Compound; Space group; Case; experiment; Theory; Remark; Result
Ba2AgSb; Fm-3m; -; -; AM05; -; volume per atom 34.6 Å³/atom
tetragonal Sr2TiNbO6; P4/mmm, tetragonal; at 8 GPa; -; DFT (PBEsol); -; density of states N(E) averaged over approximately E_F ± 0.2 eV 0.186 states/eV per atom
trigonal FeMoPBi; P3m1, trigonal; -; -; DFT (PBEsol); -; volume per atom 16.2 Å³/atom
Pd2Ge; P63/mmc; -; -; WC; -; density of states N(E) averaged over approximately E_F ± 0.2 eV 0.517 states/eV per atom
tetragonal PbZnS2; I4/mcm, tetragonal; -; -; PET-MAD-S 1.6 (machine-learned potential); without LO-TO splitting; ω_max(Γ) 322 cm⁻¹
TiSiSb2O; Cm; -; -; DFT (PBEsol); -; ΔE_f -0.72 eV/atom
body-centered tetragonal indium; -; -; volume = 25.49 Å³/atom (diffraction); DFT-LDA; -; volume per atom 24.7 Å³/atom
Heusler TaRu2Al; Fm-3m; -; -; WC; -; lowest Γ-point phonon frequency excluding acoustic modes (imaginary reported as negative) 173.8 cm⁻¹
trigonal CuBiO2; P3m1, trigonal; -; -; PBE0; -; calculated minimum vertical band gap 2.933 eV
RuFeNiAl; F-43m; +1.6% uniaxial strain along [111]; -; DFT (PBE); -; "density of states N(E) averaged over approximately E_F ± 0.2 eV 0.806 states/eV per atom; Fermi velocity averaged over the Fermi surface 2.360 10⁵ m/s; spin polarization near the Fermi level -63.78 %; maximum atom-resolved spin moment 2.930 μ_B; elastic strain energy 2.761 meV per atom; σ (uniaxial, tension positive) 4.435 GPa"
Cd10SSe9; Cm; +1.5% shear strain between [010] and [100]; -; optB88-vdW; -; m_e* 0.06 m₀
trigonal ScLuO3; P3m1, trigonal; +3.6% biaxial strain parallel to (0001); -; DFT (PBE); -; "lattice constant a 3.610 Å; c-axis length 5.483 Å; crystallographic density D_x 7.191 g/cm^3; mean NN distance 2.175 Å; shortest Sc–neighbor distance in the first coordination shell 2.061 Å; longest Sc–neighbour distance in the first coordination sphere 2.123 Å"